SevenNet-0 (machine-learned potential) predicts that CdZn7S5Se3 [P3m1] has an elastic constant C44 of 21.31 GPa, a Poisson's ratio (Hill average) of 0.327, a longitudinal speed of sound in a polycrystal of 4.598 km/s, a transverse speed of sound in a polycrystal of 2.330 km/s and an elastic Debye temperature of 276.7 K.
GGA-PBEsol predicts that Al4AuNiSr2 [Amm2] has a theoretical band gap of 0.00 eV.
MACE-MPA-0+D3(BJ) (machine-learned potential) gives AgLa2As2O [C2/m] (uniaxial strain ε = +1.6% along [001]) an energy relative to the unstrained cell of 1.125 meV/atom and a uniaxial stress, positive in tension of 1.053 GPa.
TM predicts that IAtCl2 [P-1] (at 1 GPa) has a theoretical band gap of 0.77 eV.
LDA predicts that SrSbAsO6 [P-31m] has an electron effective mass of 0.48 m_e.
LDA predicts that Ir3Co [C2/m] (spins parallel) has a largest spin moment on one atom of 0.770 μB.
r²SCAN gives AuV [Pm-3m] a volume of 16.4 Å³/atom.
r2SCAN+SOC predicts that CoPtPd2Si5 [P3m1] (-1.5% uniaxial strain along [0001]) has a density of states within about 0.2 eV of the Fermi level of 0.372 states/eV per atom, an energy relative to the unstrained cell of 1.273 meV/atom and a uniaxial stress, positive in tension of -1.748 GPa.
r²SCAN predicts that NiPt5 [P4/mmm] (AFM, alternating (100) planes) has a volume of 14.6 Å³/atom.
BEEF-vdW gives Pd5V4Nb [P4/mmm] a formation energy of -0.15 eV/atom.
MACE-MPA-0 (machine-learned potential) gives Ta2AgTe4 [P3m1] (remark: doubtful: it includes the strain energy of another functional's geometry) a formation energy of -0.23 eV/atom.
GGA-PBEsol gives V3Re2Al [P4/mmm] a magnetic moment of 0.18 μB/atom.
r²SCAN gives Ni7Ru3 [C2/m] (constrained to the Fe3Ni7 lattice) a theoretical band gap of 0.00 eV.
MACE-MPA-0 (machine-learned potential) gives Pd2Au3In2 [C2/m] a volume of 18.2 Å³/atom.
SCAN+rVV10 gives Nb4TeS7 [P3m1] a density of states within about 0.4 eV of the Fermi level of 0.517 states/eV per atom.
r2SCAN+D3(BJ) predicts that C7H3F2N [P21/m] (at 1 GPa) has a volume of 10.5 Å³/atom. As measured, C7H3F2N (P21/m) at ambient pressure has a volume of 11.80 Å³/atom (172 K, diffraction).